Formula; Space group; Case; experimental value; Theory; Result
NbO5V; P4/nmm, tetragonal; -; -; DFT-r2SCAN; calculated smallest direct gap 2.065 eV
BaCdO2; P4/nmm, tetragonal; -; -; DFT-HSE06; "calculated smallest direct gap 3.073 eV; median energy of the optical transitions 8.346 eV"
N2NbO4Sr2Ta; P4cc, tetragonal; -; -; r²SCAN+rVV10; calculated smallest direct gap 1.840 eV
cubic CABB; -; +2.4% biaxial strain in the (001) plane, other dimensions held; Cs2AgBiBr6 (Fm-3m): smallest direct gap 2.5 eV (film, optical absorption); HSE06@PBE; calculated smallest direct gap 3.214 eV
CSe2 (carbon diselenide); P42/mnm, tetragonal; +2.25% shear strain between [110] and [001]; -; HSE06+D3; "calculated smallest direct gap 3.259 eV; energy relative to the unstrained cell -0.093 meV/atom; shear stress 0.026 GPa"
Se6Sn2Te; P-31m, trigonal; -; -; HSE06+D3(BJ); calculated smallest direct gap 1.631 eV
ordered Mg0.5Hg0.5S; P21/m, monoclinic; -; -; HSEsol; "calculated smallest direct gap 2.113 eV; hole mass (harmonic mean over directions) 0.480 m_e"
As2Ga3N; I-4m2, tetragonal; -0.8% biaxial strain in the (001) plane; -; DFT-HSE06; calculated smallest direct gap 0.202 eV
BaO8P2Si; C2/m, monoclinic; -2.4% biaxial strain in the (001) plane; -; DD-RSH-CAM; calculated smallest direct gap 9.907 eV
m-zirconium oxide; -; -; smallest direct gap 5.3 eV (monoclinic, electron energy loss spectroscopy); DFT-r2SCAN; calculated smallest direct gap 4.174 eV
SrTa2O6 (strontium metatantalate); P-31m, trigonal; +2.4% biaxial strain in the (10-10) plane; unstrained SrTa2O6 (orthorhombic, Pnma): band gap 4.4 eV; r²SCANh; calculated smallest direct gap 5.796 eV
Al2BiLaO6; P4/mmm, tetragonal; -; -; DFT-HSE06; calculated smallest direct gap 4.567 eV
O3Sn2Zn; P21/m, monoclinic; -; -; B3PW91; calculated smallest direct gap 1.827 eV
CS14; R-3m, rhombohedral; -; -; mBEEF; calculated smallest direct gap 3.036 eV
CuPS3; P42/mnm, tetragonal; at 4 GPa; CuPS3 (P42/mnm) at ambient pressure: band gap 2.2 eV (298 K, UV-vis diffuse reflectance); N12-SX; calculated smallest direct gap 2.386 eV
ordered Ga0.5Al0.5As; P3m1, trigonal; -; -; r²SCAN0+SOC; calculated smallest direct gap 2.436 eV